Computed values

r2SCAN predicts that LiOTl (R-3m) has a heat of formation of -1.3 eV atom⁻¹.
r2SCAN gives ZrPd2Zn (P63/mmc) a cell volume per atom of 17 Å3/atom.
r2SCAN+rVV10 predicts that Co2TiSi (Fm-3m) has a net magnetization of 0.5 μB/atom. In the lab, Co2TiSi (Fm-3m) shows a saturation moment per atom of 0.49 μB (L2_1 Heusler, 5 K, SQUID magnetometry).
r2SCAN+rVV10 gives CuF₂MnO (C2/m) a cell volume per atom of 12 Å3/atom.
r2SCAN+rVV10 predicts that AlGaTe₂ (Cm) (gap: HSE06, wavelength: 589, thickness: 500) has a computed Kane energy at the minimum direct band gap of 0.79 eV.
r2SCAN+U predicts that TiNbO3 (R3c) has a cell volume per atom of 11 Å3/atom.
r2SCAN+rVV10 predicts that Ba₄Cl₆O (P6₃mc) has a ρ_calc of 4.01 g/cc, an energy relative to competing phases of -40 meV/atom and a crystal binding energy relative to isolated atoms of 4.84 eV atom⁻¹. Measurements on it find a density of 4.01 g/cm³ (single crystal, X-ray density, X-ray diffraction).
r2SCAN0 predicts that F₆K₂LiSc (P-3m1) has a heat of formation of -3.6 eV atom⁻¹.
r2SCAN+U predicts that Cu₃MnO₆ (P-3m1) has a largest local moment of 2.78 μB, a magnetisation μ0M of 0.40 T, a magnitude of the spin polarization at the Fermi level of 98 % and a FM stabilisation energy against the most favourable competing order of 22 meV per magnetic atom.
PBE gives Ba3Ho4O9 (R32) a cell volume per atom of 17 Å3/atom. In the lab, Ba3Ho4O9 (R3) shows a volume of 16.86 Å³/atom (diffraction).
r2SCAN+rVV10 gives Sr2Ni5O12 (P-1) (no spin) a heat of formation of -1.5 eV atom⁻¹.
r2SCAN predicts that BrEu₂O₂ (P-3m1) has a heat of formation of -3.1 eV atom⁻¹.
r2SCAN gives BRe₃Si₂V₃ (P-62m) a net magnetization of 0.1 μB/atom.
r2SCAN+U gives CrVBO7 (P1) (no spin) a cell volume per atom of 14 Å3/atom.
HSE06 gives RbKNaAs (F-43m) a computed E_gap of 1.2 eV.
r2SCAN gives B₂BaO₄ (Imma) a computed minimum direct band gap of 4.55 eV.